Calculated properties

| Formula | Space group | Case | experiment | Method | Remark | Result |
|---|---|---|---|---|---|---|
| PtPdSi2 | P21/m | -3% biaxial strain in the (010) plane, other dimensions held | - | PET-OMat-S (machine-learned potential) | without LO-TO splitting | highest zone-center phonon frequency 420 cm-1 |
| FeSi-type manganese silicide | - | - | C44 126 GPa (B20 cubic, 6.5 K), ordered moment 0.4 μB (B20, for Mn, approximate, low-temperature helical phase) | GGA-PBE | - | elastic constant C44 144.2 GPa; largest spin moment on one atom 0.989 μB |
| D022 tantalum trialuminide | - | +2% strain along [001], no Poisson relaxation | - | vdW-DF-C09 | - | density of states within about 0.2 eV of the Fermi level 0.165 states/eV per atom; mean Fermi velocity 3.484 10⁵ m/s; energy relative to the unstrained cell 5.443 meV/atom; uniaxial stress, positive in tension 5.335 GPa |
| InB4AsSb4 | R3m | - | - | MACE-MPA-0 (machine-learned potential) | - | lowest optical phonon at the zone centre (negative if imaginary) 25.29 cm⁻¹ |